{"formula": "C42H22O2N6S8", "sg": "P-1", "xc": "G0W0 with the Bethe-Salpeter equation (from r2SCAN)", "lowest direct exciton energy (G0W0+BSE) [eV]": 1.84, "calculated excitonic binding energy entering the optical bandgap [eV]": 0.38, "E_b (lowest singlet exciton, G0W0 QP levels) [eV]": 0.38}
{"formula": "RhOF", "sg": "Pmn21", "case": "light: 405, lifetime: 1, gap: HSE06, bands: semilocal", "xc": "HSE06, with r2SCAN's spin-orbit correction", "calculated absorber band gap in the cell [eV]": 2.07}
{"formula": "GaBAs2", "sg": "I-42d", "xc": "r2SCAN", "enthalpy of formation [eV/atom]": -0.2}
{"formula": "Ba5C2F2", "sg": "Cm", "xc": "r2SCAN", "highest magnetic moment on any atom [μ_B]": 0.07, "magnetic polarization J [T]": 0.04, "spin polarization ratio at the Fermi energy (absolute value) [%]": 8}
{"formula": "In2WO3", "sg": "Pmmm", "xc": "r2SCAN", "crystal density [g/cm^3]": 7.64, "energy relative to competing phases [meV atom⁻¹]": 136, "E_coh per atom [eV/atom]": 4.98, "DOS at the Fermi level [per eV per atom]": 0.26}
{"formula": "Sc8As2S15", "sg": "P-1", "case": "no spin", "xc": "r2SCAN+rVV10", "volume per atom [Å³ per atom]": 21}
{"formula": "AgGeSiTe4", "sg": "C2/m", "xc": "r2SCAN+rVV10", "volume per atom [Å³ per atom]": 31}
{"formula": "RaCu2O3", "sg": "I41/amd", "xc": "r2SCAN+U", "energy gain ΔE of the spin-spiral (SS) state vs. the lowest collinear state [meV per magnetic atom]": 1.3, "turn angle per unit length of the magnetic spiral [° per nm]": 335, "real-space periodicity of the spiral magnetic order [Å]": 11, "canting angle from collinear alignment of the spin spiral's closest spins that rotate relative to each other [°]": 69}
{"formula": "CoPtGa2Te6", "sg": "Pm", "xc": "r2SCAN+rVV10", "crystal density [g/cm^3]": 7.34, "energy relative to competing phases [meV atom⁻¹]": 35, "E_coh per atom [eV/atom]": 3.54, "DOS at the Fermi level [per eV per atom]": 0.20}
{"formula": "YMgAuO3", "sg": "R3m", "xc": "r2SCAN", "calculated band gap [eV]": 2.9}
{"formula": "AlRhTiO5", "sg": "P2/c", "case": "no spin", "xc": "r2SCAN+U", "volume per atom [Å³ per atom]": 10}
{"formula": "CoTiW2S6", "sg": "Pmmn", "xc": "r2SCAN+rVV10", "highest magnetic moment on any atom [μ_B]": 1.75, "magnetic polarization J [T]": 0.00, "spin polarization ratio at the Fermi energy (absolute value) [%]": 0.00, "ferromagnetic stabilization energy relative to the lowest competing magnetic order [meV per magnetic atom]": -72}
{"formula": "Tl2Sn2TaO5", "sg": "P21/c", "xc": "r2SCAN", "volume per atom [Å³ per atom]": 18}
{"formula": "MgScSbO5", "sg": "P-1", "xc": "r2SCAN", "volume per atom [Å³ per atom]": 12}
{"formula": "PbMnO(BO3)", "sg": "Pnma", "xc": "r2SCAN+U+rVV10", "magnetic moment per atom [Bohr magnetons per atom]": 0.6}
{"formula": "ScHf2O6", "sg": "P-62m", "xc": "r2SCAN", "magnetic moment per atom [Bohr magnetons per atom]": 0.1}
{"formula": "AgCuPtS2", "sg": "Cmc2_1", "xc": "r2SCAN+rVV10", "enthalpy of formation [eV/atom]": -0.2}
{"formula": "AgGeF3", "sg": "P1", "xc": "r2SCAN", "enthalpy of formation [eV/atom]": -1.9}
{"formula": "cobalt(II) pyroarsenate", "sg": "P-31m", "xc": "r2SCAN+U", "relative mass loss Δm/m_0 for the first O2 release step [%]": 2.8}
{"formula": "barium dicarbide", "sg": "R-3m", "xc": "r2SCAN, harmonic", "minimum optical phonon frequency at q = 0 (r2SCAN, imaginary given as negative) [cm-1]": 157, "r2SCAN maximum zone-center phonon frequency without the nonanalytic correction [cm-1]": 1872, "minimum r2SCAN phonon frequency at cell-doubling zone-boundary points (negative if imaginary) [cm-1]": 42, "r2SCAN imaginary soft-mode frequency (most negative value, 0 if none) [cm-1]": 0, "upper limit of the r2SCAN phonon spectrum [cm-1]": 1878, "r²SCAN mean phonon frequency [cm-1]": 364, "lab value": "BaC2 (I4/mmm): highest zone-centre phonon 1833 cm⁻¹ (Raman)"}
{"formula": "V8BC13H13Se16", "sg": "P3", "xc": "r2SCAN", "calculated band gap [eV]": 0.0}
{"formula": "ThMn12-type YFe12", "xc": "r2SCAN", "highest magnetic moment on any atom [μ_B]": 2.89, "magnetic polarization J [T]": 2.08, "spin polarization ratio at the Fermi energy (absolute value) [%]": 54, "ferromagnetic stabilization energy relative to the lowest competing magnetic order [meV per magnetic atom]": 190}
{"formula": "aluminium orthophosphate", "sg": "P-1", "xc": "a fit to the RPA's screening (on r2SCAN's bands)", "inverse screening length [Å⁻¹]": 1.42}
{"formula": "gallium(III) arsenate", "sg": "Pnc2", "xc": "r2SCAN+rVV10", "volume per atom [Å³ per atom]": 9, "lab value": "GaAsO4 (P3121): volume 13.61 Å³/atom (173 K, diffraction)"}
{"formula": "Ca3IrO5", "sg": "Pmma", "xc": "r2SCAN+rVV10", "enthalpy of formation [eV/atom]": -2.5}
{"formula": "Mn2NF", "sg": "I4_1/amd", "xc": "r2SCAN", "highest magnetic moment on any atom [μ_B]": 3.85, "magnetic polarization J [T]": 0.00, "ferromagnetic stabilization energy relative to the lowest competing magnetic order [meV per magnetic atom]": -386}
{"formula": "CoPd3Ge2", "sg": "P-62m", "case": "compare: mixture", "xc": "LDA against the same mixture relaxed again", "ΔE_LDA vs. competing-phase mixture [meV atom⁻¹]": 54}
{"formula": "tricalcium dinitride", "sg": "C2/m", "xc": "r2SCAN", "calculated band gap [eV]": 0.6, "lab value": "Ca3N2 (α, anti-bixbyite, Ia-3): band gap 1.55 eV"}
{"formula": "Li4BaTe3", "sg": "R-3m", "xc": "r2SCAN+rVV10", "magnetic moment per atom [Bohr magnetons per atom]": 0.0}
{"formula": "CdGa2O2", "sg": "Cmc2_1", "xc": "r2SCAN", "enthalpy of formation [eV/atom]": -1.2}
{"formula": "TaRhZn", "sg": "P4/mmm", "xc": "r2SCAN", "crystal density [g/cm^3]": 12.81, "energy relative to competing phases [meV atom⁻¹]": 34, "DOS at the Fermi level [per eV per atom]": 0.42}
{"formula": "Fe3MoO6", "sg": "R-3", "case": "start: HSE06", "xc": "spin-polarised G0W0 from HSE06 (with r2SCAN+U's spin-orbit coupling added)", "G0W0(HSE06) quasiparticle gap including SOC [eV]": 1.08, "exchange splitting of the conduction band minimum from G0W0 on top of HSE06 including spin-orbit coupling [eV]": 1.84, "offset of the lowest unoccupied d level above the conduction band edge from HSE06-based G₀W₀ including spin-orbit coupling [eV]": 0.00}